Simulation summary

- ordered PbSe<sub>0.6</sub>Te<sub>0.4</sub> (C2/m, monoclinic), (100)-oriented surface, thickness t = 19.1 Å: PET-OMAD-S (machine-learned potential) surface energy 0.40 J m⁻²
- alpha-ZnCl<sub>2</sub>, (110)-oriented surface, thickness t = 7.8 Å: HSE06@PBE electron affinity 3.41 eV
- wurtzite ZnO (P6<sub>3</sub>mc, hexagonal), (10-10)-oriented surface, thickness t = 8.5 Å: GGA-PBE surface energy 0.84 J m⁻²
- ordered Ba<sub>0.5</sub>Sr<sub>0.5</sub>Zr<sub>0.5</sub>Ti<sub>0.5</sub>O<sub>3</sub> (Pmmm, orthorhombic): rigid-ion Morse (force field) bulk elastic modulus 172 GPa
- NiAl<sub>2</sub> (C2/c, monoclinic): MEAM (force field) volume 13.3 Å³/atom
- PdPtSe<sub>2</sub>S<sub>2</sub> (P2<sub>1</sub>/c, monoclinic), neutral V<sub>S</sub>, supercell size: 24 atoms: DFT-LDA mean radial shift ⟨Δr⟩ of the defect's first neighbours (negative if inward) 0.028 angstrom, maximum atomic displacement in the host lattice 0.488 angstrom
- R8 Ge (R-3, rhombohedral), (11-20)-oriented surface, H-passivated thin film, t = 11.1 Å: GGA-PBE electron affinity 4.00 eV
- SiS<sub>2</sub> (P2<sub>1</sub>/c, monoclinic), free-standing 2D crystal, 2 monolayers: r²SCAN+rVV10 VBM depth below vacuum 6.79 eV
- SiC, free-standing 2D crystal: GGA-PBE average in-plane Young's modulus Y<sub>2D</sub> 161.2 N/m
- GeSb2Te4, sheet: HSE (remark: doubtful) electron affinity 4.19 eV
- TiSi (Cmmm, orthorhombic), (010)-oriented surface, thickness t = 12.7 Å: AM05 (remark: doubtful: it includes the strain energy of another functional's geometry) surface energy 1.45 J m⁻²
- ordered W<sub>0.5</sub>Mo<sub>0.5</sub>N (P6<sub>3</sub>/mmc, hexagonal), neutral H<sub>i</sub>, supercell size: 32 atoms: SCAN average DOS within approximately ±0.4 eV of the Fermi level 0.364 states/eV per atom
- TaGaTe<sub>4</sub> (P2/m, monoclinic), free-standing 2D crystal, 1-layer slab: DFT-LDA (remark: doubtful: it includes the strain energy of another functional's geometry) E<sub>f</sub> -0.06 eV/atom
- GaAuLi<sub>2</sub> (F-43m, cubic), Si<sub>Ga</sub>, substituted fraction x = 1/8: GGA-PBEsol substitution energy E<sub>sub</sub> 0.09 eV
- ZnTe, film with its surfaces parallel to the (110) planes, slab thickness of about 9 Å: revPBE+D3(BJ) electron affinity 3.33 eV
- RhCo (R-3m), (10-10) surface, 4.6 Å film: GGA-PBE mean distance to the closest neighbouring atom 2.459 angstrom, slab thickness between the outermost nuclei 3.445 angstrom, shortest nearest-neighbor distance 2.404 angstrom
- TaTi3Si4 (Pmmm), Sc substituting for Ti (site 2 of 3), 1 in 12: PET-OMAD-S (machine-learned potential) substitution energy E<sub>sub</sub> 0.29 eV
- BaSi (Cmcm, orthorhombic), (001)-oriented surface, thickness t = 10.2 Å: GGA-PBEsol work function φ 2.56 eV
- TiNbC2 (R-3m): r²SCAN average DOS within approximately ±0.4 eV of the Fermi level 0.294 states/eV per atom
- GeSi3 (Cmcm): GGA-PBE volume 21.2 Å³/atom
- fcc Ni, (001)-oriented surface, thickness t = 8.7 Å: GGA-PBEsol (remark: doubtful) total magnetic moment per atom 0.70 μB/atom
- ordered Sc<sub>0.5</sub>Ga<sub>0.5</sub>N (P3m1, trigonal), (11-20)-oriented surface, thickness t = 6.7 Å: DFT-LDA (remark: doubtful: it includes the strain energy of another functional's geometry) surface energy 1.60 J m⁻²
- rhombohedral graphite (C) (R-3m, rhombohedral), free-standing 2D crystal, 2 monolayers: rVV10 work function φ 4.33 eV; vs observed: C (graphene monolayer, P63/mmc): work function = 4.65 eV (monolayer, ultraviolet photoemission spectroscopy)
- BiLa<sub>4</sub>Sb (I4mm, tetragonal), neutral V<sub>Sb</sub>, supercell size: 30 atoms: GGA-PBE mean radial shift ⟨Δr⟩ of the defect's first neighbours (negative if inward) 0.027 angstrom, maximum atomic displacement in the host lattice 0.069 angstrom
- Au2O3 (Fdd2), (010) surface, 9.6 Å film: HSE06@PBE (remark: doubtful: the step to a band edge, which was taken from another method's bands, may not hold here) theoretical direct band gap 1.205 eV
- ordered Ga<sub>0.5</sub>Al<sub>0.5</sub>As<sub>0.25</sub>P<sub>0.75</sub> (Fmm2, orthorhombic): GGA-PBE excess enthalpy over a mechanical mixture of P-4m2 GaAlP<sub>2</sub> and P-4m2 GaAlAs<sub>2</sub> 4.280 meV per atom
- InAlSb2 (R3m), (11-20) surface, 9.1 Å film: DFT-LDA electron affinity 3.96 eV
- α-CdSO4 (Pmn21), (100) surface, 9.9 Å film: GGA-PBE VBM depth below vacuum 7.59 eV
- CaZn3O4 (Amm2), N substituting for O (next to 2 Ca and 2 Zn), 25% N: WC net spin magnetic moment per cell 1 μB, maximum site-projected spin moment 0.520 μB
- A-type Y2O3 (P-3m1), (0001) surface, 17.7 Å film: GGA-PBEsol electron affinity 2.13 eV; vs observed: Y2O3 (Ia-3): electron affinity = 1.84 eV
- Zr<sub>2</sub>CO (R-3m, rhombohedral), (10-10)-oriented surface, thickness t = 4.7 Å: GGA-PBE work function φ 3.77 eV
- PbCd (R-3m, rhombohedral), (11-20)-oriented surface, thickness t = 8.5 Å: DFT-LDA work function φ 4.06 eV